Simulation summary

Task: estimate the PBEsol+DMFT result for ZrNiAl-type ScRuSi.
Answer: theoretical energy gap 0.00 eV
In experiments on ScRuSi (Pnma), the band gap is 0 eV (a metal, no gap).

Task: estimate the HISS result for the (110) facet of FePt4 (space group I4/m, No. 87) (film 8.7 angstroms in thickness).
Answer: theoretical energy gap 0.00 eV

Task: estimate the HISS result for CdSe (space group Pmmn, No. 59).
Answer: theoretical energy gap 1.93 eV
Measurements on CdSe (wurtzite, P63mc) find a band gap of 1.73 eV (at Γ).

Task: estimate the HSE06 result for the (110) facet of ThRhSb (space group F-43m, No. 216) (film 11.7 angstroms in thickness).
Answer: theoretical energy gap 0.56 eV